Within r2SCAN, Pb_Se (q = 0) in Pb3S2Se (P-3m1) (36-site supercell, all Δμ = 0 relative to the elemental phases) (remark: doubtful) is found to have a formation energy E_f of 3.3 eV.
Sc3InAlN5 (R3m) was studied in MACE-MPA-0+D3(BJ) (machine-learned potential), where its Hill-averaged shear modulus GH equals 135.4 GPa, its Young's modulus (Voigt–Reuss–Hill average) equals 335.4 GPa, its stiffness matrix element C11 equals 415.8 GPa, its stiffness matrix element C12 equals 133.6 GPa, its stiffness matrix element C13 equals 103.7 GPa and its stiffness matrix element C33 equals 412.7 GPa.
A 2D form of Hf2SSe3 (Pm) (N = 3 layers) was studied in rev-vdW-DF2 (remark: doubtful), where its EA equals 5.4 eV.
Within PBE, Heusler FeCo2Ge (Fm-3m) is found to have a net spin moment of 1.3 μB per atom. As measured, FeCo2Ge (Fm-3m) has a saturation moment per atom of 1.435 μB (full-Heusler).
The (100) surface plane of LiBGeO4 (I-4) (film thickness 4.6 Å) was studied in PBE, where its mean nearest-neighbor separation equals 1.540 Å, its slab thickness between the outermost nuclei equals 3.881 Å and its minimum distance between any two atoms equals 1.379 Å.
Within BLYP, the (001) surface plane of AgReO4 scheelite (film thickness 14.5 Å) (remark: doubtful: it includes the strain energy of another functional's geometry) is found to have a surface energy σ of 0.1 J m⁻².
The (100) surface plane of In5As3Sb2 (I-4m2) (film thickness 8.9 Å) was studied in PBEsol, where its surface energy σ equals 0.5 J m⁻².
Within PBEsol+D3(BJ), a 2D form of Sb2Se3 is found to have an EA of 4.6 eV.